Compound & Symmetry & Theory & Cell volume per atom [A^3/atom] & observed \\
\hline
C15 V2Hf & Fd-3m & LAK & 17.8 & volume = 16.80 Å³/atom (diffraction) \\
AuHf2 & I4/mmm & PBE+D3 & 20.0 & volume = 20.19 Å³/atom (diffraction) \\
kagome metal Bi5Ti3Cs & - & rev-vdW-DF2 & 30.4 & - \\
Ag2KPS4 & I-42m & GGA-PBEsol & 21.9 & volume = 22.56 Å³/atom (diffraction) \\
Mn2Mo3O8 & P63mc & B3LYP & 11.7 & volume = 11.48 Å³/atom (293 K, diffraction) \\
RbTi2P3O12 & R-3c & vdW-DF-cx & 13.2 & volume = 12.97 Å³/atom (295 K, diffraction) \\
antifluorite magnesium silicide & - & r²SCAN & 21.2 & volume = 21.34 Å³/atom (diffraction) \\
corundum-type titanium(III) oxide & - & HSEsol & 10.2 & volume = 10.53 Å³/atom (diffraction) \\
delta-yttrium(III) sulfide & - & r2SCANh & 23.9 & volume = 23.57 Å³/atom (293 K, diffraction) \\
Cu3Au-type Cu3Pd & - & r²SCAN & 12.4 & volume = 12.56 Å³/atom (diffraction) \\
Fe2As (diiron arsenide) & P4/nmm & r2SCAN0 & 14.8 & volume = 13.10 Å³/atom (diffraction) \\
Ir2S3 (iridium(III) sulfide) & Pbcn & vdW-DF2 & 17.6 & - \\
Zr2Ag & I4/mmm & GGA-PBE & 21.5 & volume = 21.08 Å³/atom (diffraction) \\
GaY & Cmcm & revPBE+D3 & 23.1 & volume = 23.79 Å³/atom (diffraction) \\
witherite (BaCO3) & Pnma & r2SCANh & 15.2 & volume = 15.19 Å³/atom (diffraction) \\
TbB4 (terbium tetraboride) & P4/mbm & B3LYP & 10.3 & volume = 10.25 Å³/atom (diffraction) \\